orthorhombic lithium tantalum niobium oxide (Li2TaNbO6) [No. 25], [010], [001] shear strain component = +2.4%; CHGNet 0.3.0 (machine-learned potential); E_strained − E_unstrained: 0.608 meV per atom; τ_shear: 0.620 GPa
HfMoC2 [R3m]; PBE; theoretical VBM–CBM gap: 0.00 eV
In2GaAlO6 [P-6m2], +3% uniaxial strain along [11-20], other dimensions held; HSE06+D3(BJ)-ATM; theoretical VBM–CBM gap: 3.50 eV
rhombohedral Ag1 F12 Li1 Sb2 [No. 166], at a pressure of 2.5 GPa; PBEsol; volume change: -6.335 %
hexagonal zirconium titanium carbide (Zr2TiC) [No. 194], biaxially strained by +1.6% in the (0001) plane, cell otherwise fixed; PBEsol; density of states within about 0.2 eV of the Fermi energy: 0.652 states/eV per atom; E_strained − E_unstrained: 8.843 meV per atom; mean biaxial stress (tension positive): 5.190 GPa
tetragonal lead hafnium oxide (PbHfO3) [No. 99]; PBEsol; structural energy difference relative to the Pm-3m form: -23.76 meV per atom
cubic intermetallic TaRu3 [No. 221], under uniaxial strain of +1% in the [110] direction; LDA (VWN); theoretical VBM–CBM gap: 0.00 eV
wurtzite CdS; revPBE+D3(BJ); mean atomic volume: 25.0 Å^3/atom; vs lab value: volume 25.12 Å³/atom (diffraction)